Computed values

PBEsol predicts that BaSnGe3O9 [P-6c2] (+3.6% biaxial strain in the (10-10) plane) has a volume of 15.9 Å³/atom. As measured, unstrained BaSnGe3O9 (P-6c2) has a volume of 15.04 Å³/atom (diffraction).
PBE gives HfZrN₂ [P4/mmm, no. 123] (biaxial ε∥ = +1.6%, (001) plane) a density of states within about 0.2 eV of the Fermi level of 0.326 states/eV per atom, a mean Fermi velocity of 9.747 10⁵ m/s, an energy relative to the unstrained cell of 10.33 meV/atom and a mean in-plane stress, positive in tension of 8.511 GPa.
PBE predicts that a 2D slab of LaYTe₆ (biaxial in-plane strain ε = +0.75%) has a work function of 4.94 eV.
WC predicts that Na₂O [Fm3̄m, no. 225] (remark: doubtful: it includes the strain energy of another functional's geometry) has an energy relative to the P63/mmc structure of -146.9 meV/atom.
r2SCAN gives GaP (remark: without LO-TO splitting) a highest zone-center phonon frequency of 368 cm-1. In the lab, it shows a highest zone-centre phonon of 364.2 cm⁻¹ (far-infrared ellipsometry).
PET-OMat-S (machine-learned potential) predicts that CrNbCSi [R3m, no. 160] has a formation energy of -0.21 eV/atom.
PET-OMat-S (machine-learned potential) predicts that Eu₂CrMnSb₄ [Imm2, no. 44] has a bulk modulus of 23 GPa.
PBE+rVV10L predicts that HfNbGe4 [F222] has a density of states within about 0.2 eV of the Fermi level of 0.319 states/eV per atom.
PBEsol gives YMnS₃ [Pm3̄m, no. 221] a formation energy of -0.98 eV/atom.
PBEsol predicts that Sn₃HfZr₂O₉ [Cmmm, no. 65] has a mean electron effective mass of 0.26 m_e.
PBE+D3(BJ) predicts that B₄N₃P [P6̄m2, no. 187] (remark: doubtful: the gap is so narrow that the bands may be inverted) has a hole mass (harmonic mean over directions) of 0.061 m_e.
PBEsol+D3(BJ) predicts that Mg₂GeSnO₆ [Cc, no. 9] has a calculated band gap of 2.08 eV.
PET-OMat-S+D3(BJ) (machine-learned potential) predicts that InGaP2 [P3m1] (+1.6% uniaxial strain along [0001]) has a volume of 23.1 Å³/atom.
EAM (force field) gives MgAl [P4/mmm] a volume of 18.9 Å³/atom.
HSE06@PBE predicts that NbSe2Br2 [C2/m] (+3.6% biaxial strain in the (001) plane, other dimensions held) has a calculated band gap of 1.23 eV.
MACE-MPA-0 (machine-learned potential) predicts that Pb6SnSe7 [I4/mmm] has a lowest optical phonon at the zone centre (negative if imaginary) of -58.16 cm⁻¹.
r2SCAN gives stannite Cu₂HgGeS₄ [I4̄2m, no. 121] ((001) biaxial strain, ε∥ = +2%, ε⊥ = 0) an energy relative to the unstrained cell of 7.388 meV/atom and a mean in-plane stress, positive in tension of 3.074 GPa.
PBEsol gives GaAl₂N₃ [Immm, no. 71] a static dielectric constant of 25.3.
r2SCAN predicts that PbSi₅C₃Ge₃ [P3m1, no. 156] (P = 8 GPa) (remark: doubtful) has a density of states within about 0.4 eV of the Fermi level of 0.252 states/eV per atom.
MACE-MPA-0 (machine-learned potential) predicts that BiFeO₃ [R3c, no. 161] (biaxial ε∥ = +0.5%, (0001) plane) (remark: not the ground state) has a volume of 13.2 Å³/atom. In experiments on unstrained BiFeO3 (R3c), the volume is 12.46 Å³/atom (298 K, diffraction).
PBE gives InAl3C3 [P-6m2] a density of states within about 0.2 eV of the Fermi level of 0.261 states/eV per atom.
PBE predicts that Fe₅Ge₂Si [Pbam, no. 55] has a net magnetic moment of 0.64 μB/atom.
PET-OMat-S (machine-learned potential) predicts that AuAgGa₄ [Pmn2₁, no. 31] has a formation energy of -0.06 eV/atom.
PET-OMat-S (machine-learned potential) gives Nb₃MoS₇Se [P3m1, no. 156] (remark: doubtful: it includes the strain energy of another functional's geometry) a formation energy of -0.93 eV/atom.